Compound, Symmetry, measured, Method, Result
sodium hafnium nitride NaHf3N4, Pm-3m, -, r2SCAN, energy of formation -1.60 eV per atom
Ge4SiS6, Cc, -, "HSE06, with r2SCAN's spin-orbit correction", calculated band gap in the photodiode 2.16 eV
tantalum selenide Ta2Se, P4/nmm, "band gap 0 eV (a metal, no gap)", rev-vdW-DF2, calculated band gap 0.00 eV
Sc-Mg-Ga compound ScMgGa2, P4/mmm, -, r2SCAN, volume 17.9 Å³ per atom